DFT results

rVV10 predicts that a sheet of ZnWO4 in C2/c (1 layer) has a formation energy of -2.01 eV/atom.
When TiSe (phase not stated) is measured, the formation enthalpy is -222 kJ/mol (298.15 K, provisional value, uncertainty 42 kJ/mol, phase homogeneity range uncertain, calorimetry). SevenNet-l3i5 (machine-learned potential) predicts that titanium(II) selenide (TiSe) in P6₃/mmc has a formation energy of -1.11 eV/atom.
DFT-PBEsol predicts that ZrWTe₈ in P422 has a formation energy of -0.30 eV/atom.
vdW-DF-C09 predicts that Cs3SnPb2Br9 in P-3m1 has a formation energy of -1.74 eV/atom.
AM05 predicts that WMoSi₄ in C2/m (remark: doubtful: it includes the strain energy of another functional's geometry) has a formation energy of -0.58 eV/atom.
DFT (LDA) gives K2O6BrCl in R3m a formation energy of -0.89 eV/atom.
PBE+D3(BJ) predicts that MoW3Se12 in P4 has a formation energy of -0.05 eV/atom.
In the lab, MgSiO3 (enstatite, Pbca) shows a formation enthalpy of -1548.9 kJ/mol (298 K). DFT (LDA) predicts that magnesium metasilicate (MgSiO₃) in C2/m (remark: doubtful: it includes the strain energy of another functional's geometry) has a formation energy of -3.11 eV/atom.
SevenNet-0 (machine-learned potential) predicts that Pb4S3Se in Pmmm has a formation energy of -0.55 eV/atom.
DFT-PBE gives Sn2Pb3Si3 in Pm a formation energy of 0.31 eV/atom.
When LiTaO3 (R3c) is measured, the formation enthalpy is -1416 kJ/mol (rhombohedral, powder, 298 K, oxide melt solution calorimetry with thermochemical cycle). DFT-PBEsol gives ferroelectric lithium metatantalate (remark: doubtful: it includes the strain energy of another functional's geometry) a formation energy of -2.73 eV/atom.
DFT (LDA) predicts that HfZrO4 in Cmmm (remark: doubtful: it includes the strain energy of another functional's geometry) has a formation energy of -3.85 eV/atom.
rSCAN predicts that ScGaO₃ in R3c (remark: doubtful: it includes the strain energy of another functional's geometry) has a formation energy of -2.97 eV/atom.
DFT-PBEsol predicts that MgZnO₂ in P3m1 has a formation energy of -2.10 eV/atom.
rVV10 gives Pb₃CSe in P3m1 (remark: doubtful: it includes the strain energy of another functional's geometry) a formation energy of 0.48 eV/atom.
DFT-PBEsol gives KNaTeO₃ in P3 a formation energy of -1.52 eV/atom.
revTPSS gives InGaSe₂ in R3m (remark: doubtful: it includes the strain energy of another functional's geometry) a formation energy of -0.50 eV/atom.
optB88-vdW gives Cu₂SnBi in P6̄m2 a formation energy of 0.15 eV/atom.
PET-MAD-S 1.6+D3(BJ) (machine-learned potential) gives CsLaNF in R3m a formation energy of -2.12 eV/atom.
DFT-PBEsol gives Ga2ScAlSe6 in R3 (remark: doubtful: it includes the strain energy of another functional's geometry) a formation energy of -0.86 eV/atom.
PET-OMat-S (machine-learned potential) predicts that Fe5CoRhPd3 in P4mm has a formation energy of -0.03 eV/atom.
In the lab, K2TiCl6 (Fm-3m) shows a formation enthalpy of -1747 kJ/mol. PET-MAD-S 1.6 (machine-learned potential) gives vacancy-ordered double perovskite potassium hexachlorotitanate(IV) a formation energy of -2.10 eV/atom.
SCAN gives SnSi₄GeC₆ in Cm (remark: doubtful: it includes the strain energy of another functional's geometry) a formation energy of 0.06 eV/atom.
PBE+D3 predicts that B1 lutetium monoselenide has a formation energy of -1.61 eV/atom.